Simulation summary

- α-alumina (#167), Fe on the Al site (Fe_Al): DFT (r2SCAN) N_unpaired (q = +2) 3, N_unpaired (q = +1) 2, N_unpaired (q = 0) 5, N_unpaired (q = -1) 4, N_unpaired (q = -2) 3, Fe site-projected magnetic moment inside the PAW augmentation sphere, defect charge +2 2.52 Bohr magnetons
- gas-phase EI fragmentation pathway RhF2(OH) + e⁻ → [RhF2]⁺ + OH + 2e⁻: r2SCAN-D4//ωB97X-D3(BJ) (remark: not checked against measurements) thermodynamic threshold energy at 0 K 12.99 eV
- F–H bond cleavage in adsorbed HF, leaving F* and H*, on θ-CuAl2(001) with Al termination: rev-vdW-DF2 (remark: the saddle is mainly another motion than the bond's breaking) breaking F-H bond distance at the TS 0.95 angstrom, TS imaginary mode frequency with a frozen slab (absolute value) 77 cm⁻¹, net adsorbate charge at the transition state from Bader analysis -0.12 e, zero-point energy correction to the forward activation energy 0.01 eV
- bond scission of adsorbed CH3F that gives CH3* and F* on rhodium (111): RPBE//rev-vdW-DF2 (remark: only an estimate, as no saddle converged; the reactant is unbound in this method, so this means little) activation energy (Ea) relative to the adsorbed reactant state 1.35 eV
- tetragonal Lu2Pd2Pb (#127): DFT (r2SCAN) lattice parameter along the a axis 7.754 angstrom, c-axis lattice parameter 3.539 angstrom [measured: a = 7.693, c = 3.56 Å (diffraction)]
- aqueous-phase silicon–nitrogen bond hydrolysis assisted by H2SO4 in silicon nitride modeled as the Si(NH2)3-NHSiH3 cluster, 3 further explicit waters, etchant at 1 mol/L, its parts already together, associative path: ωB97M-V/SMD//B3LYP-D4 (remark: this method missed its lab check; probably overstates the barrier, as another protonated group would leave first; another path, with a much lower barrier, may be taken instead; ωB97M-V's Si-N barriers are far below those from measured etch rates) gas-phase electronic energy component of the Gibbs free energy of activation at 25 °C 20.8 kJ/mol, implicit solvation contribution to the free energy barrier at 25 °C 10.9 kJ/mol, ZPE part of the Gibbs barrier (25 °C) 2.1 kJ/mol, thermal enthalpy contribution to the Gibbs free energy of activation at 25 °C -2.2 kJ/mol, −TΔ‡S (25 °C) 4.6 kJ/mol
- amorphous In-Ga-Zn oxide (In:Ga:Zn = 2:1:1), O atom (bonded to 3 In at 2.02 to 2.14 Å), defect-free, quenched sample 2: r2SCAN with semicore states (remark: such values missed their lab check; a learned potential made the glass; the sign means little, as η is near 1) C_Q (e²qQ/h) of ¹⁷O 5.42 MHz
- gaseous PtF3⁺, cation of: platinum trifluoride: ωB97M-V//ωB97X-D3(BJ) (remark: a ground state's spin is unsure) ground-state multiplicity 3
- amorphous InGaZnO4, nearest metal to an H on metal at an O vacancy holding one H (charge -1; with two electrons trapped on metals): LAK ΔSCF on r2SCAN geometries (remark: not checked against measurements; a learned potential made the glass; some sites may ionize in a larger cell; some sites include a lasting rearrangement of the glass; most sites are probably less stable than at charge +1) intersite spread in the chemical shift of the Zn 2p photoelectron binding energy (1σ, restricted to the 15 sites where that atom is Zn) 0.20 eV
- diamond cubic silicon, N-Pt pair (N_Si–Pt_Si), charge 0, spin 1/2, about C1 symmetry, nucleus: Si with 3 Si at 2.35 to 2.36 Å and 1 Pt at 2.37 Å, 2.37 Å from the atom with the most spin: hybrid DFT (HSE06) (remark: this charge is never the stable one; the isotropic part lacks core polarization) isotropic hyperfine constant a(²⁹Si) -145 MHz, anisotropic ²⁹Si hyperfine constant b (A∥ = a + 2b) -19.9 MHz
- gas-phase reaction HfF4 → HfF3 + F: a collision-limit estimate on CCSD(T)//PBE0-D3(BJ) with Lindemann falloff (remark: not checked against measurements) log10 of the upper limit to the rate constant in s⁻¹ at 300 °C in 100 Pa of N2 -43.9
- a Si dangling bond (backed by three N) near the interface of Si3N4 on the polar faces of GaN, 5.1 Å into the amorphous Si3N4 from interface 2, the N face, (000-1), of GaN against Si3N4, total charge 0, reaction: Si• + HF → Si-F + H: hybrid DFT (HSE06) (remark: one path at one site in one model; the start was held apart, and is no minimum; a higher saddle may be missing; more than one step, with one saddle converged; the path dips below its start; not checked against measurements) forward activation energy 0.38 eV